Computed values

GaAlTl4La6 (space group No. 12) by LDA → density of states within about 0.4 eV of the Fermi energy 0.810 states/eV per atom
CuInSn (space group P42/mmc) by HISS+SOC → density of states within about 0.4 eV of the Fermi energy 0.276 states/eV per atom
Ag8B3C (space group No. 221) by HSE06 → density of states within about 0.4 eV of the Fermi energy 0.374 states/eV per atom
InHf4 (space group No. 71) by r2SCAN → density of states within about 0.4 eV of the Fermi energy 0.892 states/eV per atom, largest normal-mode wavenumber at the simulation cell's Brillouin-zone center 153.4 cm-1
InGaAl2Sb4 (space group C2/m) by HSE06 → density of states within about 0.4 eV of the Fermi energy 0.475 states/eV per atom
ZrGa2Al3 (space group P-4m2) by rSCAN → density of states within about 0.4 eV of the Fermi energy 0.366 states/eV per atom
L10 MnPt, uniaxially strained by -1.6% along [001] by PBEsol (remark: doubtful: the run may have ended in a false, metastable or unconverged electronic or spin state) → density of states within about 0.4 eV of the Fermi energy 0.628 states/eV per atom, largest normal-mode wavenumber at the simulation cell's Brillouin-zone center 241.4 cm-1, maximum local spin moment 3.506 Bohr magnetons [observed: unstrained MnPt (P4/mmm): ordered moment = 4.3 μB (powder, for Mn, 295 K, neutron diffraction)]
Ta2NiAl3 (space group P63/mmc) by LDA (VWN) → density of states within about 0.4 eV of the Fermi energy 0.460 states/eV per atom